Task: estimate the mBEEF result for the (110) surface of LaY2Cu (P4/mmm) (9.9 Å film) (remark: doubtful: it includes the strain energy of another functional's geometry).
Answer: E_surf 0.8 J/m²

Task: estimate the r2SCAN result for MgAg3(0001) (P6_3/mmc) (thickness t = 9.5 Å).
Answer: mean NN distance 2.891 Å, film thickness (nucleus to nucleus) 7.185 Å and smallest interatomic separation 2.880 Å

Task: estimate the optB88-vdW result for a sheet of SnPtSe4 (C2/m) (1-layer) (remark: doubtful).
Answer: electron effective mass m* 0.77 m_e

Q: What does PBEsol give for Ba4Ga2O (P2_1/m)?
A: The mean density of states in a window of roughly ±0.4 eV centred on EF is 0.776 states/eV per atom.

Q: What does PBEsol+SOC give for a (001) film of Fe4Co3 (slab thickness ca. 10 Å, Miller indices {100} in the underlying cubic lattice, Ru substitution at the outermost Fe positions)?
A: The E_vac − EF is 4.9 eV.

Task: estimate the LDA result for SrCaSO (I4_1md) (remark: doubtful: it includes the strain energy of another functional's geometry).
Answer: formation energy referenced to the I41/amd phases of SrCaO2 and SrCaS2 150.7 meV/atom

Task: estimate the GAM result for Cu3SbTeS3 (Cm).
Answer: mean density of states in a window of roughly ±0.4 eV centred on EF 0.374 states/eV per atom

Q: What does PBEsol give for ordered Hf0.25Ti0.75Au (Fmm2)?
A: The formation energy from the elements is -0.4 eV per atom.

Task: estimate the PBEsol result for a (100) film of ScHf2Zn9 (thickness t ≈ 8 Å (ordered-cell indices), Ga substitution at the outermost Zn sites).
Answer: calculated bandgap 0.0 eV

Q: What does r2SCAN give for a neutral missing tantalum atom (8-fold site) in Ta4Mn5Al (P4/mmm) (40-atom simulation cell) (remark: doubtful: the reference from which the result counts may be unsound)?
A: The mean radial shift ⟨Δr⟩ of the defect's first neighbours (negative if inward) is 0.026 Å and the largest host-atom relaxation distance is 0.223 Å.

Task: estimate the PBEsol result for ordered HfAs0.5P0.5(11-20) (R3m) (thickness t = 9.1 Å).
Answer: E_surf 2.0 J/m²

Q: What does DD-PBE0+SOC give for a neutral missing tellurium atom (next to 2 Cd and 2 Pb) in PbCd5S3Te3 (Cm) (36-atom simulation cell)?
A: The calculated width of the largest electronic gap close to EF is 1.175 eV and the calculated energy separation between the highest filled and lowest empty states is 1.175 eV.

Q: What does LDA give for a (001) film of Mn2Zn5 (approximately 10 Å in thickness, {11-23}-oriented with respect to the parent hexagonal axes) (remark: not the ground state)?
A: The mean density of states in a window of roughly ±0.2 eV centred on EF is 0.625 states/eV per atom, the electron spin polarization in an energy window around EF is -32.68 % and the max. atomic spin moment ms is 3.746 μ_B.

Q: What does r2SCAN give for a neutral tin antisite on the silicon site (site 5 of 5) in ordered Si0.5Ge0.1Sn0.4 (Imm2) (30-atom simulation cell)?
A: The mean radial shift ⟨Δr⟩ of the defect's first neighbours (negative if inward) is 0.168 Å and the largest host-atom relaxation distance is 0.181 Å.

Q: What does SCAN give for PtPd4MgGe (P4/mmm)?
A: The mean density of states in a window of roughly ±0.4 eV centred on EF is 0.701 states/eV per atom.

Q: What does HSE06 give for P substituting for Te (next to 1 Bi and 5 Sb) in a sheet of BiSb3Se4Te2 (1 in 4) (remark: doubtful)?
A: The E_vac − EF is 5.9 eV.

Task: estimate the PBEsol result for zirconium incorporated on the titanium sublattice in TiNb3 (Fm-3m) (sublattice concentration 1/8).
Answer: ΔE_sub 0.2 eV

Task: estimate the optB88-vdW result for tin incorporated on the antimony sublattice in Sc4CuC2Sb (P-6m2) (sublattice concentration 1/4) (remark: doubtful: the cells may differ in a second way, such as a distortion that only some of them made, so their differences needn't come from the stated change).
Answer: mean density of states in a window of roughly ±0.4 eV centred on EF 0.503 states/eV per atom

Task: estimate the HSE06 result for SrCO3(010) (P2_1/m) (thickness t = 5.1 Å).
Answer: ionization energy 7.4 eV

Q: What does HSE06 give for lanthanum incorporated on the scandium sublattice in 2H-ScCuO2 (sublattice concentration 1/8) (remark: doubtful: two programs disagree under PBEsol)?
A: The ΔE_sub is 1.7 eV.

Task: estimate the r2SCAN result for a neutral interstitial carbon atom in Ti3GeN (Cmcm) (vs. pure elements, 30 atoms/cell).
Answer: energy of formation 1.6 eV

Q: What does r2SCAN give for a neutral Zn vacancy in BaAg10Zn2 (P-1) (26-atom cell)?
A: The mean density of states in a window of roughly ±0.4 eV centred on EF is 0.316 states/eV per atom.

As measured, Cu2ZnSiS4 (Pmn21) has a band gap of 3.04 eV (orthorhombic, wurtzite-derived).
Task: estimate the HISS result for Cu2ZnSiS4 (Pmn21).
Answer: calculated width of the largest electronic gap close to EF 3.316 eV and calculated energy separation between the highest filled and lowest empty states 3.316 eV

Task: estimate the HSE06 result for HfCoSi (Pnma).
Answer: calculated bandgap 0.0 eV

Task: estimate the HSE06 result for Cu substituting for Mn (next to 3 Br and 3 Cl) in Mn2Cl2BrI (Cm) (1 in 8).
Answer: calculated width of the largest electronic gap close to EF 2.889 eV, calculated energy separation between the highest filled and lowest empty states 0.074 eV, net spin magnetic moment per cell 4.001 μ_B and max. atomic spin moment ms 4.623 μ_B

Q: What does r2SCAN give for the (110) surface of La2AuGe (Fm-3m) (5.3 Å film)?
A: The E_surf is 0.8 J/m².

When Ga4PAs3 (alloy, F-43m) is measured, the band gap is 1.72 eV (film, photoluminescence).
Q: What does HSE06 give for a neutral As vacancy (site 1 of 6) in Ga4PAs3 (P3m1) (48-atom cell)?
A: The calculated width of the largest electronic gap close to EF is 0.365 eV and the calculated energy separation between the highest filled and lowest empty states is 0.000 eV.

Q: What does PET-OMAD-S (machine-learned potential) give for LaZn2GeN (Cmcm)?
A: The G_Hill is 37.58 GPa, the E_Hill is 99.23 GPa, the Poisson's ratio (Hill) is 0.320, the longitudinal sound velocity vl (polycrystalline) is 4.458 km/s, the transverse elastic wave velocity in the polycrystal is 2.292 km/s and the Debye temperature (elastic) is 299.9 K.

Task: estimate the PBEsol result for PdAu2In6 (Immm) (remark: without LO-TO splitting).
Answer: maximum zone-center phonon frequency (no LO-TO splitting) 169 cm-1

Task: estimate the vdW-DF-cx result for a neutral Y vacancy (next to 2 P and 3 S) in Y8P3S4 (C2/m) (30-atom cell, from the pure elements) (remark: doubtful: it includes the strain energy of another functional's geometry).
Answer: energy of formation 3.2 eV

Q: What does sX-LDA give for the (11-20) surface of RbGeSbBr6 (P312) (3.6 Å film)?
A: The calculated bandgap is 2.7 eV.

Task: estimate the SevenNet-l3i5 (machine-learned potential) result for La4Ni4Fe3RuAl8 (I-42m).
Answer: formation energy from the elements -0.5 eV per atom